Crystal  Symmetry  Case  Method  Remark  Result  experiment
Ta  Im-3m  -  SCAN  -  bulk modulus 212 GPa  bulk modulus = 194 GPa (isothermal, pressure derivative fixed from ultrasonics, diamond anvil cell XRD)
LaB6  Pm-3m  +1.5% shear strain between [110] and [001]  PET-OMat-S (machine-learned potential)  without LO-TO splitting  highest zone-center phonon frequency 1261 cm-1  unstrained LaB6 (Pm-3m): highest zone-centre phonon = 1262 cm⁻¹ (single crystal, A1g mode, highest of the Raman-active modes, Raman scattering)
wurtzite InN  P63mc  +1.5% biaxial strain in the (10-10) plane  PBE+D3(BJ)  -  energy relative to the unstrained cell 4.595 meV/atom; mean in-plane stress, positive in tension 3.065 GPa  -
Ti2SrBaO6  P4mm  -  HSE03  -  calculated band gap 3.03 eV  Ba0.5Sr0.5TiO3 (alloy, Pm-3m): optical gap = 3.05 eV (film, spin-coated at 5500 rpm on Si, annealed at 850 C, Tauc plot from reflectance)
AlSc4N5  I4/mmm  at 5 GPa  PBE  -  lowest optical phonon at the zone centre (negative if imaginary) 45.95 cm⁻¹  -
HfV2Si  Fm-3m  +3% [001] uniaxial strain  MACE-MPA-0 (machine-learned potential)  -  volume 15.0 Å³/atom  -
Ge2Sb2SeTe4  Cm  -  r2SCAN+rVV10  -  formation energy -0.06 eV/atom  -
Ga2Au  P-3m1  -  PBE  doubtful  mean Fermi velocity 10.77 10⁵ m/s  -
GeIn2Sb2Te7  P3m1  -  rev-vdW-DF2  -  volume 31.0 Å³/atom  -
Ti3TaSi3Ge  Pmm2  biaxially strained by +2.4% in the (001) plane  PBEsol  -  volume 15.2 Å³/atom  -
Pb4Se3S  Pm-3m  -  MACE-MPA-0 (machine-learned potential)  -  formation energy -0.56 eV/atom  -
LiAuRe2O8  I-4  -  MACE-MPA-0+D3(BJ) (machine-learned potential)  -  volume 14.6 Å³/atom  -
BaTi2HfO6  P4/mmm  -  MACE-MPA-0 (machine-learned potential)  without LO-TO splitting  highest zone-center phonon frequency 777 cm-1  -
Al5WTi2  Pmm2  biaxially strained by +1% in the (001) plane  PBEsol  -  longest distance from Al to its first shell of neighbours 2.945 Å; strain normal to the (001) plane -1.040 %  -
Pt4S4SeTe3  R3m  -  PET-MAD-S 1.6 (machine-learned potential)  without LO-TO splitting  highest zone-center phonon frequency 315 cm-1  -
galena (PbS)  -  biaxially strained by +2.25% in the (001) plane  PBE  without LO-TO splitting  highest zone-center phonon frequency 40 cm-1  unstrained PbS (Fm-3m): highest zone-centre phonon = 65 cm⁻¹ (at 300 K)
spinel Ga2CuO4  Fd-3m  -  PBEsol  -  elastic constant C44 72.14 GPa; largest spin moment on one atom 0.606 μB; Poisson's ratio (Hill average) 0.385; longitudinal speed of sound in a polycrystal 6.314 km/s; transverse speed of sound in a polycrystal 2.734 km/s; elastic Debye temperature 422.5 K  -
Zn2SeS  P3m1  -1% [11-20] uniaxial strain  PET-OMat-S (machine-learned potential)  -  energy relative to the unstrained cell 0.547 meV/atom; uniaxial stress, positive in tension -0.814 GPa  -
ilmenite-type TiZnO3  -  biaxially strained by +1.2% in the (11-20) plane  PBEsol  -  energy relative to the unstrained cell 2.210 meV/atom; mean in-plane stress, positive in tension 3.298 GPa  -
MnTe  Cmc21  -  WC  -  net magnetic moment 0.00 μB/atom  -
NiIrDy2  Fm-3m  -  PBEsol  -  density of states within about 0.2 eV of the Fermi level 4.329 states/eV per atom; mean Fermi velocity 0.796 10⁵ m/s; spin polarisation near the Fermi level -89.49 %; largest spin moment on one atom 4.693 μB  -
CuAu-ordered Ga2PAs  P-4m2  -  LDA  -  elastic Debye temperature 387.5 K  -
MoTaTiSi6  P2  -  PBEsol  -  density of states within about 0.2 eV of the Fermi level 0.337 states/eV per atom  -
double perovskite AgCs2AsCl6  -  -  WC  -  hole mass (harmonic mean over directions) 0.441 m_e  -
WLi8O6  R-3  -  PBEsol  -  formation energy -1.88 eV/atom  -
Re2SeTe3  Imm2  -  rev-vdW-DF2  -  formation energy 0.09 eV/atom  -
Mg3CdF8  Cmmm  +3% uniaxial strain along [100]  PBEsol  -  lattice constant a 6.897 Å; lattice constant b 6.784 Å; lattice constant c 6.284 Å; density 3.810 g/cm³; mean distance to the nearest neighbour 2.031 Å; shortest distance from Mg to its first shell of neighbours 2.009 Å  -
CrFeO4  -  isolated sheet, ΔL/L_0 = +3% along the in-plane direction orthogonal to a shortest lattice vector, other dimensions clamped  PBE+U  doubtful  work function 7.55 eV  -
NaLiH2  P4/mmm  +2% biaxial strain in the (001) plane  PBEsol  -  volume 11.4 Å³/atom  -
Al2GaInO6  R3  -  PBEsol  -  formation energy -2.37 eV/atom  -
ZrAl2SrO6  Imm2  -  RPBE  doubtful  hole mass (harmonic mean over directions) 1.311 m_e  -
tetragonal spinel NbZnLiO4  -  -0.8% [001] uniaxial strain  PBEsol  -  volume 10.9 Å³/atom  unstrained NbZnLiO4 (P4322): volume = 11.09 Å³/atom (diffraction)